Computed values

GdLa2O3 (space group P-3m1) was studied in DFT (r2SCAN), where its calculated electronic band gap equals 0.00 eV.
Pd6TeS (space group Amm2) was studied in DFT (r2SCAN) (remark: doubtful: it relaxed to a cell whose proportions differ from the given one's by over 8%), where its calculated electronic band gap equals 0.00 eV.
Within optB88-vdW, a (10-10)-oriented film of Zr3RhCo2Ga3 (~12 Å thick, indexed on the ordered crystal's axes) is found to have a calculated electronic band gap of 0.00 eV.
a Ta2CoAl3(10-10) slab (space group P63/mmc) (d_slab = 13.2 Å) was studied in hybrid DFT (HSE06), where its calculated electronic band gap equals 0.00 eV.
The (010) surface of MgNi5 (space group Cmmm) (10.7 Å film) was studied in hybrid DFT (HSE06), where its calculated electronic band gap equals 0.00 eV.
Within hybrid DFT (HSE06), a KTaN2(1 1 0) slab (space group I-42d) (d_slab = 6.1 Å) is found to have a calculated electronic band gap of 1.66 eV. Experimentally, bulk KTaN2 (Pbca) has a band gap of 2.5 eV (powder, diffuse reflectance).
Mg2NbN3 (space group C2/c) was studied in MS1, where its calculated electronic band gap equals 1.61 eV.
Within DFT-PBEsol, a GaAl2N3(10-10) slab (space group P31m) (d_slab = 9.4 Å) is found to have a calculated electronic band gap of 2.58 eV. As measured, GaAl2N3 (alloy, P63mc) has a band gap of 4.87 eV (film, optical transmittance and reflectance).
Within LAK, CsKO8Br2 (space group R-3m) is found to have a calculated electronic band gap of 4.49 eV.
SiBiTe3 (space group P-31m) was studied in B1WC, where its calculated electronic band gap equals 1.37 eV. When SiBiTe3 (R-3) is measured, the band gap is 0.25 eV (infrared absorption edge).
MgAs3P (space group Pc) was studied in evGW0@r2SCAN, where its calculated electronic band gap equals 0.80 eV.
a V4W3(0 0 1) slab (space group I4/mmm) (d_slab = 10.6 Å) was studied in DFT-PBEsol, where its calculated electronic band gap equals 0.00 eV.